Computed values

Task: estimate the LDA result for CsCl-type CuY (at 4 GPa).
Answer: density of states within about 0.2 eV of the Fermi energy 0.573 states/eV per atom and avg. Fermi velocity vF 5.965 10⁵ m/s

Task: estimate the PBEsol result for inverse spinel In2CdO4 (Imma, #74) (biaxially strained by -0.75% in the (001) plane).
Answer: V/N 13.8 A^3/atom
Experiment gives unstrained In2CdO4 (Fd-3m) a volume of 13.75 Å³/atom (diffraction).

Task: estimate the PBE result for Mg3ZnS4 (Pm-3m) (remark: without LO-TO splitting).
Answer: highest phonon wavenumber at q = 0 (without LO–TO splitting) 299 1/cm

Q: What does SevenNet-0 (machine-learned potential) give for RuZr3Ni2Si3 (P3m1)?
A: The B0 is 137 GPa.

Q: What does LDA give for Al3In2NP4 (R3m, #160) (at 6 GPa)?
A: The computed Eg is 0.00 eV.

Task: estimate the AM05 result for Ba4BiSb (I4mm) (-3% biaxial strain in the (001) plane) (remark: doubtful).
Answer: density of states within about 0.2 eV of the Fermi energy 0.603 states/eV per atom

Task: estimate the PBE result for ZrHf3O8 (C2/c, #15) (remark: doubtful).
Answer: direction-averaged hole mass mh (harmonic mean) 1.267 m_e

Task: estimate the PET-OMat-S (machine-learned potential) result for VNbO4 (Pmn21, #31) (uniaxial [010] strain of +1.5%).
Answer: ΔE vs. the undeformed cell 0.994 meV atom⁻¹ and uniaxial normal stress (compression negative) 1.838 GPa